Calculated properties

Task: estimate the r2SCAN meta-GGA result for Ag3Cu4Al3 (space group P3m1) (+4.5% biaxial strain in the (0001) plane) (remark: doubtful).
Answer: strain energy per atom 28.18 meV/atom

Task: estimate the DFT (PBE) result for Ga2Ru (space group P4/mmm).
Answer: atomic volume 17.2 Å^3/atom

Task: estimate the SCAN result for K2SbNbO6 (space group P4/mmm) (remark: doubtful: it includes the strain energy of another functional's geometry).
Answer: E_form -2.31 eV atom⁻¹

Task: estimate the PBE+D3(BJ) result for S (space group Pm-3m).
Answer: atomic volume 16.5 Å^3/atom
In the lab, S (Fddd) shows a volume of 25.78 Å³/atom (diffraction).